First-principles data

monoclinic MoNb2O7 in C2/c, No. 15 | HSE06+D3 | calculated minimum vertical gap between the valence and conduction bands 1.08 eV | crystallographic density D_x 5.68 g cm⁻³
Sc2SnSiSe6 in P63/mcm | r2SCAN+rVV10 | calculated minimum vertical gap between the valence and conduction bands 0.25 eV
LiHg2GaS4 in I-4 | hybrid DFT (HSE06) | calculated minimum vertical gap between the valence and conduction bands 2.16 eV
triclinic AsCaK8O24ReSrW4 in P1, No. 1, without spin polarization | hybrid DFT (HSE06) | calculated minimum vertical gap between the valence and conduction bands 4.01 eV | crystallographic density D_x 3.89 g cm⁻³
W2SiO6 in C2/m | r2SCAN+rVV10 | calculated minimum vertical gap between the valence and conduction bands 1.86 eV
orthorhombic BaHgSnTe4 in Fdd2, No. 43 | r2SCAN+rVV10 | calculated minimum vertical gap between the valence and conduction bands 0.85 eV
monoclinic GaSbSe5Sn in P21/m, No. 11 | r2SCAN+rVV10 | calculated minimum vertical gap between the valence and conduction bands 0.68 eV
cubic AgCl6Fr2In in Fm-3m, No. 225 | HSEsol | calculated minimum vertical gap between the valence and conduction bands 2.35 eV | crystallographic density D_x 5.13 g cm⁻³ | E_compound − E_competing phases -12 meV per atom
ScGaTe2Se in Cmc21 | r2SCAN+rVV10 | calculated minimum vertical gap between the valence and conduction bands 0.87 eV
monoclinic Mg3MnN4Sc in P21/m, No. 11 | hybrid DFT (HSE06) | calculated minimum vertical gap between the valence and conduction bands 1.55 eV | crystallographic density D_x 3.63 g cm⁻³
triclinic Mg2MoSe3 in P-1, No. 2 | r2SCAN+rVV10 | calculated minimum vertical gap between the valence and conduction bands 1.67 eV
monoclinic AlGaTe2 in P21, No. 4 | r2SCANh | calculated minimum vertical gap between the valence and conduction bands 2.42 eV | calculated band gap with SOC 2.35 eV | crystallographic density D_x 4.47 g cm⁻³ | E_compound − E_competing phases -5 meV per atom
rhombohedral sodium indate in R-3m, No. 166 | hybrid DFT (HSE06) | calculated minimum vertical gap between the valence and conduction bands 3.67 eV | calculated band gap with SOC 3.59 eV [experimental value: band gap = 3.9 eV (powder)]
hexagonal K2Na7Sb3 in P63/mmc, No. 194 | HSEsol | calculated minimum vertical gap between the valence and conduction bands 0.98 eV | calculated band gap with SOC 0.79 eV | crystallographic density D_x 2.68 g cm⁻³ | E_compound − E_competing phases 7 meV per atom
monoclinic Ga2Mg2N5P in Cc, No. 9 | r2SCAN+rVV10 | calculated minimum vertical gap between the valence and conduction bands 3.11 eV
orthorhombic-I HfO2 in Pbca | hybrid DFT (HSE06) | calculated minimum vertical gap between the valence and conduction bands 6.13 eV [experimental value: HfO2 (phase not stated): smallest direct gap = 5.9 eV]
In2SbTe2 in Cm | r2SCAN+rVV10 | calculated minimum vertical gap between the valence and conduction bands 0.74 eV
orthorhombic Al2O5Ti3 in Pmma, No. 51 | r2SCAN+U | calculated minimum vertical gap between the valence and conduction bands 0.22 eV
monoclinic AlCoNa2O4 in P2/m, No. 10 | r2SCANh | calculated minimum vertical gap between the valence and conduction bands 3.43 eV | crystallographic density D_x 4.40 g cm⁻³ | E_compound − E_competing phases 11 meV per atom
triclinic Ag2Cu2O5Se in P-1, No. 2 | r2SCAN+rVV10 | calculated minimum vertical gap between the valence and conduction bands 0.90 eV
cubic Ba2O6SbSc in Fm-3m, No. 225 | hybrid DFT (HSE06) | calculated minimum vertical gap between the valence and conduction bands 5.40 eV | calculated band gap with SOC 5.34 eV [experimental value: band gap = 4.2 eV (powder, diffuse reflectance)]
schafarzikite-type CoO4Sb2 | hybrid DFT (HSE06) | calculated minimum vertical gap between the valence and conduction bands 2.93 eV | crystallographic density D_x 5.56 g cm⁻³
orthorhombic BaO24Sr7Tc4Ti4 in Pmmm, No. 47 | hybrid DFT (HSE06) | calculated minimum vertical gap between the valence and conduction bands 2.60 eV
orthorhombic KLaO6Re2 in Pmn21, No. 31 | hybrid DFT (HSE06) | calculated minimum vertical gap between the valence and conduction bands 2.65 eV | crystallographic density D_x 8.66 g cm⁻³ | E_compound − E_competing phases 126 meV per atom
rhombohedral CuNdO3 in R-3c, No. 167 | hybrid DFT (HSE06) (remark: 4f levels left out) | calculated minimum vertical gap between the valence and conduction bands 2.37 eV
orthorhombic FNbO3Sn in Pna21, No. 33 | hybrid DFT (HSE06) | calculated minimum vertical gap between the valence and conduction bands 4.08 eV | crystallographic density D_x 4.39 g cm⁻³ | E_compound − E_competing phases 124 meV per atom
rhombohedral yttrium sesquioxide in R-3, No. 148, without spin polarization | r2SCAN+U | calculated minimum vertical gap between the valence and conduction bands 4.74 eV [experimental value: Y2O3 (cubic, Ia-3): band gap = 5.6 eV]
PtTiF7 in C2/c | r2SCAN+rVV10 | calculated minimum vertical gap between the valence and conduction bands 1.67 eV
hexagonal Al2Cs3H9 in P63/mmc, No. 194 | r2SCANh | calculated minimum vertical gap between the valence and conduction bands 4.55 eV | crystallographic density D_x 3.05 g cm⁻³ | E_compound − E_competing phases -21 meV per atom
rhombohedral BeTe5Zn4 in R3m, No. 160 | HSE06+D3 | calculated minimum vertical gap between the valence and conduction bands 2.69 eV | crystallographic density D_x 5.73 g cm⁻³ | E_compound − E_competing phases 24 meV per atom
monoclinic AgAuCuNaS2 in P2/c, No. 13 | DFT (r2SCAN) | calculated minimum vertical gap between the valence and conduction bands 0.73 eV
orthorhombic HgNb2O6 in Pbcn, No. 60 | hybrid DFT (HSE06) | calculated minimum vertical gap between the valence and conduction bands 4.35 eV